DFT results

PBE+D3(BJ) run on BiAsSeTe2 (R3m) finished: lattice constant a = 4.119 Å, lattice constant c = 28.82 Å, density = 7.272 g/cm³, mean distance to the nearest neighbour = 2.918 Å, mean spacing of the layers = 9.606 Å
DFT (PBEsol) run on Bi2GaIn (P-4m2), Zn-for-Ga substitution, 25% Zn finished: lattice constant a = 4.753 Å, lattice constant c = 4.818 Å, mean distance from the doped site to its 12 nearest neighbours = 3.375 Å, change in volume per atom = -0.756 %
HSE06@PBE run on brucite MgH2O2 (P-3m1), nanosheet, 1 layer finished: electron affinity = 1.0 eV
DFT-LDA run on β-Si3N4 (P63/m), (0001) surface, 4.4 Å film (remark: doubtful: it includes the strain energy of another functional's geometry) finished: surface energy = 3.2 J/m² [experimental value: Si3N4 (phase not stated): mean surface energy = 1.8 J/m² (clean powder surface)]
PBE+D3(BJ)+SOC run on CuI (P3m1), nanosheet, 2 layers finished: mean electron effective mass = 0.34 electron masses
HSE06@PBE run on HfZrSe4 (P21/m), sheet, 2 layers (remark: doubtful: the step to a band edge, which was taken from another method's bands, may not hold here) finished: ionization potential = 5.9 eV
r2SCAN meta-GGA run on milotaite (PdSbSe) finished: lattice constant a = 6.389 Å, density = 7.824 g/cm³, mean distance to the nearest neighbour = 2.652 Å, mean distance from Se to its 4 nearest neighbours = 2.653 Å [experimental value: a = 6.318 Å (milotaite, cubic), density = 8.09 g/cm³ (milotaite, calculated from X-ray cell)]
HSE06@PBE run on MoSSe (P-3m1), nanosheet, 4 layers finished: electron affinity = 3.5 eV
PBE+D3(BJ) run on TiS2 (P-3m1), sheet, 3 layers finished: work function = 5.8 eV
HSE06@PBE run on polar orthorhombic ZrO2, (100) surface, 10.5 Å film finished: electron affinity = 3.1 eV [experimental value: ZrO2 (phase not stated): electron affinity = 2.5 eV]
PBEsol+D3(BJ) run on ZnSiO3 (C2/m) (remark: doubtful: it includes the strain energy of another functional's geometry) finished: formation energy = -2.2 eV per atom [experimental value: ZnSiO3 (phase not stated): formation enthalpy = -1260 kJ/mol (298 K)]
DFT (PBEsol) run on SbPO4 (P21/m) finished: formation energy = -1.9 eV per atom
DFT (PBE) run on ZrMgN2 (R-3m), (11-20) surface, 6.4 Å film finished: ionization potential = 4.0 eV
r2SCAN+SOC run on GaZnPtSr (R3m), (11-20) surface, 8.7 Å film finished: calculated band gap = 0.0 eV
RPBE run on Co, thin (111)-oriented layer, about 8 Å thick finished: net magnetic moment = 1.7 μB per atom
r2SCAN meta-GGA run on Nb2AsP (Cc), neutral P self-interstitial, 32-atom cell (remark: doubtful: the result may have an error that comes from the set-up or the analysis) finished: largest shift of a host atom = 1.871 Å
DFT (PBEsol) run on cubic K2SiF6 (Fm-3m) finished: calculated widest gap near the Fermi level = 7.589 eV, calculated gap between filled and empty levels = 7.589 eV [experimental value: optical gap = 9.6 eV (powder, 7.3 K, exciton peak in synchrotron VUV luminescence excitation spectrum)]
r2SCAN+rVV10 run on WNbSi4 (Cmmm), (010) surface, 8.0 Å film finished: work function = 4.4 eV
DFT-LDA run on SnSi4 (Cm), neutral Sn monovacancy (site 1 of 2), 30-atom cell finished: calculated gap between filled and empty levels = 0.000 eV
DFT (PBEsol) run on SnCdO3 (R32), Bi-for-Sn substitution, 1 in 6 (remark: doubtful) finished: net spin moment of the cell = 0.125 μB, largest spin moment on one atom = 0.021 μB
PBE+D3(BJ) run on CdHgS2 (Pmn21), (110) surface, 14.6 Å film finished: ionization potential = 5.7 eV
DFT-LDA run on SnBiSbTe4 (R3m), sheet, 1 layer finished: electron affinity = 4.5 eV
DFT (PBE) run on SnTiSr2O6 (C2/m), neutral O monovacancy (5-fold site), 30-atom cell, from the pure elements finished: formation energy = 3.8 eV
SCAN run on Al4GaSb5 (Imm2), (100) surface, 6.5 Å film finished: ionization potential = 5.0 eV